In the lab, ZnS (4-layer polytype, P63mc) shows a volume of 19.81 Å³/atom (diffraction). We ran DFT-PBEsol on zinc sulphide (ZnS) [P3m1] and found that its volume is 19 Å³ per atom.

We ran PET-OMat-S (machine-learned potential) on RuCo₂Ga₃ [P4/mmm] and found that its volume is 13 Å³ per atom.

When MgGeAs2 [I-42d] is calculated with DFT-HSE06, the volume is 25 Å³ per atom.

We ran DFT-r2SCAN on Hf₄RhZn [P4/mmm] (+1% isotropic strain within the (001) plane) and found that its volume is 19 Å³ per atom.

We ran DFT-HSE06 on Cd₅ZnSSe₅ [R3] and found that its volume is 27 Å³ per atom.

When PtRh2Ga [Cmmm] is calculated with HSE03, the volume is 14 Å³ per atom.

Experiment gives unstrained Ca3SnO (Pm-3m) a volume of 22.59 Å³/atom (diffraction). We ran vdW-DF2 on antiperovskite Ca₃SnO [Pm3̄m] (+0.75% isotropic strain within the (111) plane) and found that its volume is 24 Å³ per atom.

When Ta6TiVCo4 [Amm2] is calculated with DFT (LDA), the volume is 14 Å³ per atom.

When CdGe₂ [R3̄m] is calculated with DFT-PBEsol, the volume is 22 Å³ per atom.

When ScRhS [F4̄3m] is calculated with MACE-MPA-0 (machine-learned potential), the volume is 18 Å³ per atom.

We ran MACE-MPA-0 (machine-learned potential) on WMoRhAg [Pmmm] and found that its volume is 16 Å³ per atom.

When InAlP2 [P-4m2] (+2% biaxial strain in the (001) plane) is calculated with vdW-DF2, the volume is 25 Å³ per atom.